Q: What does SevenNet-0 (machine-learned potential) give for In2NiIr2Ti3Mg (Amm2, no. 38)?
A: The volume per atom is 16.8 Å³/atom.

Task: estimate the r2SCAN result for body-centered cubic vanadium.
Answer: volume per atom 13.3 Å³/atom
In the lab, it shows a volume of 13.83 Å³/atom (diffraction).